crystal; symmetry; case; experiment; method; volume [Å³ per atom]
Li₂SiSe₃; Cc, #9; -; -; SevenNet-l3i5 (machine-learned potential); 23.7
BaMg2As2; C2/m; -; -; PET-OMAD-S (machine-learned potential); 26.5
B2 PdCu; Pm3̄m, #221; -; volume = 13.34 Å³/atom (diffraction); WC; 13.0
In2Al3N5; R3m; +2% biaxial strain in the (0001) plane; -; PBEsol; 12.8
Ta₂CN; P3m1, #156; -; -; HSE06; 13.4
ZrIrAuIn; F4̄3m, #216; -; -; PBEsol; 18.0
TaRuPtNi; Pmmm, #47; -; -; LDA; 13.6
SnHg₃Se₂Te₂; Fmm2, #42; -; -; PBEsol; 25.8
Y₂ZnIn; Fm3̄m, #225; +1.5% biaxial strain in the (110) plane; -; r2SCAN+SOC; 25.2
Zr₃SSe₅; P3m1, #156; +2% biaxial strain in the (0001) plane; -; r2SCAN+D3(BJ); 25.8
Ba₂Sb; Fm3̄m, #225; -; -; TM; 45.5
L12 TiPd₃; -; -2% biaxial strain in the (001) plane; unstrained TiPd3 (Pm-3m): volume = 13.94 Å³/atom (diffraction); rVV10; 15.1